Q: What does LDA give for Cd2AsCl (space group P3m1) (remark: doubtful)?
A: The elastic constant C44 is 6.55 GPa, the Poisson's ratio (Hill average) is 0.379, the longitudinal speed of sound in a polycrystal is 3.165 km/s, the transverse speed of sound in a polycrystal is 1.396 km/s and the elastic Debye temperature is 154.8 K.

Task: estimate the SevenNet-0 (machine-learned potential) result for trigonal Co3Pt4Sn4 (space group P3m1).
Answer: elastic constant C44 9.44 GPa and Poisson's ratio (Hill average) 0.471

Q: What does MACE-MPA-0 (machine-learned potential) give for trigonal MnFePtNi (space group P3m1)?
A: The elastic constant C44 is 50.57 GPa, the Poisson's ratio (Hill average) is 0.306, the longitudinal speed of sound in a polycrystal is 4.387 km/s, the transverse speed of sound in a polycrystal is 2.318 km/s and the elastic Debye temperature is 331.3 K.

Q: What does GFN1-xTB (tight binding) give for trigonal ordered Ge0.875Si0.125 (space group P3m1)?
A: The elastic constant C44 is 29.13 GPa.

Q: What does SevenNet-0 (machine-learned potential) give for rhombohedral Fe2CoNi (space group R-3m)?
A: The elastic constant C44 is 37.94 GPa, the Poisson's ratio (Hill average) is 0.359, the longitudinal speed of sound in a polycrystal is 5.224 km/s, the transverse speed of sound in a polycrystal is 2.447 km/s and the elastic Debye temperature is 365.5 K.

Task: estimate the PET-MAD-S 1.6 (machine-learned potential) result for rhombohedral Hf5CN4 (space group R-3m).
Answer: elastic constant C44 179.4 GPa, Poisson's ratio (Hill average) 0.238, longitudinal speed of sound in a polycrystal 5.538 km/s, transverse speed of sound in a polycrystal 3.245 km/s and elastic Debye temperature 470.4 K

Q: What does MACE-MPA-0 (machine-learned potential) give for tetragonal Ba3ZrHf2O9 (space group P4/mmm)?
A: The elastic constant C44 is 85.34 GPa, the Poisson's ratio (Hill average) is 0.252, the longitudinal speed of sound in a polycrystal is 6.156 km/s, the transverse speed of sound in a polycrystal is 3.546 km/s and the elastic Debye temperature is 474.7 K.

Q: What does PET-MAD-S 1.6 (machine-learned potential) give for NbSi2C3 (space group P3m1)?
A: The elastic constant C44 is 76.51 GPa, the Poisson's ratio (Hill average) is 0.267, the longitudinal speed of sound in a polycrystal is 8.956 km/s, the transverse speed of sound in a polycrystal is 5.049 km/s and the elastic Debye temperature is 738.9 K.

Task: estimate the GGA-PBEsol result for hexagonal ordered Si0.5Sn0.5 (space group P-6m2).
Answer: elastic constant C44 27.42 GPa, Poisson's ratio (Hill average) 0.251, Vickers hardness (empirical estimate) 5.548 GPa, longitudinal speed of sound in a polycrystal 4.933 km/s, transverse speed of sound in a polycrystal 2.844 km/s and elastic Debye temperature 314.1 K

Task: estimate the MACE-MPA-0 (machine-learned potential) result for trigonal ordered Hg0.375Zn0.625S (space group P3m1).
Answer: elastic constant C44 21.10 GPa

Q: What does SevenNet-0 (machine-learned potential) give for rhombohedral Cs4GaVCl12 (space group R-3m)?
A: The elastic constant C44 is 2.33 GPa.

Task: estimate the PET-MAD-S 1.6 (machine-learned potential) result for rhombohedral Hf2Nb2VC5 (space group R3m).
Answer: elastic constant C44 191.7 GPa

Task: estimate the MACE-MPA-0 (machine-learned potential) result for tetragonal Ni6CdAlC2 (space group P4/mmm).
Answer: elastic constant C44 47.13 GPa

Task: estimate the MACE-MPA-0 (machine-learned potential) result for WC-type CrC.
Answer: elastic constant C44 101.9 GPa, Poisson's ratio (Hill average) 0.311, longitudinal speed of sound in a polycrystal 8.397 km/s, transverse speed of sound in a polycrystal 4.394 km/s and elastic Debye temperature 726.4 K

Task: estimate the PET-OMat-S (machine-learned potential) result for RuMoN2 (space group P3m1).
Answer: elastic constant C44 26.90 GPa, Poisson's ratio (Hill average) 0.458, longitudinal speed of sound in a polycrystal 5.926 km/s, transverse speed of sound in a polycrystal 1.658 km/s and elastic Debye temperature 245.9 K

Q: What does MACE-MPA-0 (machine-learned potential) give for rhombohedral CdSnN2 (space group R3m)?
A: The elastic constant C44 is 31.78 GPa, the Poisson's ratio (Hill average) is 0.360, the longitudinal speed of sound in a polycrystal is 5.094 km/s, the transverse speed of sound in a polycrystal is 2.381 km/s and the elastic Debye temperature is 314.9 K.

Q: What does LDA give for Li2PdAu (space group Fm-3m)?
A: The elastic constant C44 is 57.50 GPa and the Poisson's ratio (Hill average) is 0.372.

Task: estimate the EAM (force field) result for tetragonal Zr2PdNi (space group P4/mmm) (remark: doubtful: it relaxed to a cell whose proportions differ from the given one's by over 8%).
Answer: elastic constant C44 69.63 GPa and Poisson's ratio (Hill average) 0.364

In experiments on InAs (F-43m), the Poisson's ratio is 0.282 (isotropic average of measured elastic constants), the microindentation hardness is 380 kgf/mm², or 3.73 GPa, the longitudinal speed of sound is 4.2 km/s and the transverse speed of sound is 2.35 km/s. In experiments on InAs (sphalerite, F-43m), the Debye temperature is 249 K (0 K).
Q: What does PET-MAD-S 1.6 (machine-learned potential) give for wurtzite InAs (space group P63mc)?
A: The elastic constant C44 is 22.56 GPa, the Poisson's ratio (Hill average) is 0.294, the Vickers hardness (empirical estimate) is 4.053 GPa, the longitudinal speed of sound in a polycrystal is 4.076 km/s, the transverse speed of sound in a polycrystal is 2.200 km/s and the elastic Debye temperature is 239.6 K.

Task: estimate the PET-OMat-S (machine-learned potential) result for trigonal RuCoNi (space group P3m1).
Answer: elastic constant C44 99.91 GPa, Poisson's ratio (Hill average) 0.266, longitudinal speed of sound in a polycrystal 5.900 km/s, transverse speed of sound in a polycrystal 3.330 km/s and elastic Debye temperature 481.3 K

Q: What does GGA-PBE give for hexagonal ordered HgS0.5Se0.5 (space group P6_3mc) (remark: doubtful)?
A: The elastic constant C44 is 12.26 GPa, the Poisson's ratio (Hill average) is 0.360, the longitudinal speed of sound in a polycrystal is 2.958 km/s, the transverse speed of sound in a polycrystal is 1.384 km/s and the elastic Debye temperature is 151.1 K.

Experimentally, VN (Fm-3m) has a C44 of 133 GPa (film, line-focus acoustic microscopy).
Q: What does GGA-PBEsol give for rock salt VN (space group Fm-3m) (remark: doubtful: the cell's symmetry or starting geometry may have kept it from a lower structure)?
A: The elastic constant C44 is 137.4 GPa.

Q: What does MACE-MPA-0 (machine-learned potential) give for trigonal Cd5MgS3Se3 (space group P3m1)?
A: The elastic constant C44 is 12.29 GPa, the Poisson's ratio (Hill average) is 0.358, the longitudinal speed of sound in a polycrystal is 3.735 km/s, the transverse speed of sound in a polycrystal is 1.759 km/s and the elastic Debye temperature is 194.7 K.

Experimentally, unstrained GaP (F-43m) has a Poisson's ratio of 0.244 (isotropic average of measured elastic constants), a longitudinal speed of sound of 6.32 km/s (298 K) and a transverse speed of sound of 3.75 km/s. Experimentally, unstrained GaP (zincblende, F-43m) has a Debye temperature of 468 K.
Task: estimate the GGA-PBE result for GaP (space group P63mc) (on the lattice of InP) (remark: doubtful).
Answer: elastic constant C44 29.31 GPa, Poisson's ratio (Hill average) -0.038, longitudinal speed of sound in a polycrystal 4.407 km/s, transverse speed of sound in a polycrystal 3.172 km/s and elastic Debye temperature 342.7 K

Q: What does r²SCAN give for CsCl-type LiPb?
A: The elastic constant C44 is 17.00 GPa, the Poisson's ratio (Hill average) is 0.353, the longitudinal speed of sound in a polycrystal is 2.547 km/s, the transverse speed of sound in a polycrystal is 1.213 km/s and the elastic Debye temperature is 144.7 K.

Q: What does SevenNet-0 (machine-learned potential) give for tetragonal CsKNO8Br (space group I-4m2)?
A: The elastic constant C44 is 3.92 GPa.

Task: estimate the SevenNet-0 (machine-learned potential) result for trigonal MgBeO2 (space group P3m1).
Answer: elastic constant C44 42.14 GPa, Poisson's ratio (Hill average) 0.337, longitudinal speed of sound in a polycrystal 8.446 km/s, transverse speed of sound in a polycrystal 4.190 km/s and elastic Debye temperature 660.2 K

Q: What does MACE-MPA-0 (machine-learned potential) give for BaCdC2O6 (space group R-3m)?
A: The elastic constant C44 is 11.36 GPa, the Poisson's ratio (Hill average) is 0.360, the longitudinal speed of sound in a polycrystal is 4.649 km/s, the transverse speed of sound in a polycrystal is 2.174 km/s and the elastic Debye temperature is 299.2 K.

Task: estimate the GGA-PBEsol result for alpha′-CoFe (remark: doubtful).
Answer: elastic constant C44 143.3 GPa

In the lab, ZrN (Fm-3m) shows a C44 of 138 GPa (rock salt), a Poisson's ratio of 0.22 (sound velocity) and a Debye temperature of 515 K (B1, calorimetric, computed per mole of metal atoms, not per mole of all atoms, low-temperature specific heat).
Q: What does r²SCAN give for rock salt ZrN?
A: The elastic constant C44 is 124.3 GPa, the Poisson's ratio (Hill average) is 0.252, the longitudinal speed of sound in a polycrystal is 8.097 km/s, the transverse speed of sound in a polycrystal is 4.664 km/s and the elastic Debye temperature is 672.2 K.

Task: estimate the PET-OMat-S (machine-learned potential) result for trigonal Mg6S3SeTe2 (space group P3m1).
Answer: elastic constant C44 13.14 GPa

When LiNbO3 (R3c) is measured, the C44 is 60.1 GPa (trigonal, single crystal, 293 K, ultrasonic), the Poisson's ratio is 0.25, the longitudinal speed of sound is 6570 m/s, the transverse speed of sound is 3600 m/s (single crystal, quasi-shear wave, about 5 deg from Z axis in Y-Z plane) and the Debye temperature is 503 K.
Task: estimate the PET-OMAD-S (machine-learned potential) result for ferroelectric LiNbO3.
Answer: elastic constant C44 61.73 GPa, Poisson's ratio (Hill average) 0.242, longitudinal speed of sound in a polycrystal 6.587 km/s, transverse speed of sound in a polycrystal 3.844 km/s and elastic Debye temperature 579.3 K